First-principles data

tantalum nickel silicide (Ta$_{8}$NiSi$_{3}$) [P422]; HSE06; cell volume per atom: 15.9 Å³/atom
Si [C2/m], at 2 GPa; EDIP (force field); cell volume per atom: 20.9 Å³/atom [measured: Si (Fd-3m) at ambient pressure: volume = 20.02 Å³/atom (300 K, diffraction)]
Na2ThPbSeS3 [Pm]; r2SCAN; cell volume per atom: 25.9 Å³/atom
CsRbPdF4 [Pmmm]; r2SCAN+SOC; cell volume per atom: 22.7 Å³/atom